CdO in Fm-3m
functional: rev-vdW-DF2
remark: without LO-TO splitting
top zone-centre optical mode: 250 cm-1
observed: highest zone-centre phonon 262 cm⁻¹ (rocksalt, infrared measurements)

Ag1 Cu1 In2 S2 Se2 in P1, #1
functional: HSE06
computed electronic band gap: 1.08 eV

W2GaC in P63/mmc, at 3 GPa
functional: r2SCAN
remark: without LO-TO splitting
top zone-centre optical mode: 635 cm-1

Au1 Pt1 W1 in I4mm, #107
functional: HSE06
computed electronic band gap: 0.00 eV